compound	symmetry	case	theory	average volume per atom [Å³ per atom]	experimental value
Ba3Lu2S6	I4/mmm	-	r²SCAN+D3(BJ)-ATM	29.0	-
LiCo2Ge	Fm-3m	-	r²SCAN+rVV10	10.5	volume = 11.41 Å³/atom (diffraction)
NiTe2	Pnnm	-	OFR2	22.1	NiTe2 (P-3m1): volume = 22.94 Å³/atom (diffraction)
Ti6Nb3NiPd2	Cmmm	-	r²SCAN	16.1	-
Cu4Zr2Se3S3	Cm	-	PET-OMat-S+D3(BJ) (machine-learned potential)	19.0	-
NbWIrO9	P3m1	-	r²SCAN	13.8	-
antiperovskite Ba3SnO	Pm-3m	-	SCAN	32.6	volume = 32.34 Å³/atom (diffraction)
Nb3VAu4	I4/mmm	-	PBEsol	16.5	-
ordered GaP0.5Sb0.5	P3m1	-0.5% [1-100] uniaxial strain	PET-OMat-S (machine-learned potential)	25.3	-
Cd2Hg2Se2STe	Pm	-	vdW-DF2	33.7	-
SrCu2O2	I41/amd	+1% biaxial strain in the (001) plane	PBEsol	14.5	-
AlB2N3	Cm	(001) biaxial strain, ε = +1%	LDA	8.6	-